Compound, Symmetry, Case, experiment, Functional, Remark, Result
ZrCo3Ge4, Pm, -, -, GGA-PBEsol, -, volume per atom 14.2 A^3/atom
ZnY2GeN4, I-42m, -, -, N12, without LO-TO splitting, ω_max(Γ) 680 cm^-1
Hf2Co3Si, "P6_3/mmc, #194", -, -, rMS-RPBEl, -, formation energy -0.63 eV atom⁻¹
Mg8Pd2Ag4SnSi, "C2/m, #12", at 9 gigapascals, -, r²SCAN, -, volume per atom 16.2 A^3/atom
FeCoGa, "I4mm, #107", -, -, r²SCAN, doubtful, elastic constant C44 97.98 GPa; element-resolved orbital moment for the most magnetic element 0.059 Bohr magnetons; polycrystalline Poisson's ratio ν (Hill average) 0.307; polycrystalline longitudinal elastic wave velocity vl 5.364 km s⁻¹; polycrystalline shear wave velocity 2.832 km s⁻¹; elastic Debye temperature θD 409.9 K
Nb10Si7, P-31m, -, -, GGA-PBEsol, -, volume per atom 15.7 A^3/atom
Al4As3Sb, "P-4m2, #115", -, -, GGA-PBEsol, -, lowest optical phonon frequency at Γ (imaginary shown as negative) 62.14 cm^-1
cesium tin bromide (CsSnBr3), "P4/mbm, #127", biaxially strained by -1.5% in the (001) plane, "unstrained CsSnBr3 (P4/mbm): a = 8.179, c = 5.819 Å (270 K, synchrotron X-ray powder diffraction)", HSE, -, cell length a 8.085 Å; c 5.953 Å; theoretical density 4.193 g/cc; average nearest-neighbor distance ⟨dNN⟩ 3.095 Å; minimum distance from Cs to its nearest neighbors 3.737 Å; d_max from Cs to its first coordination shell 4.042 Å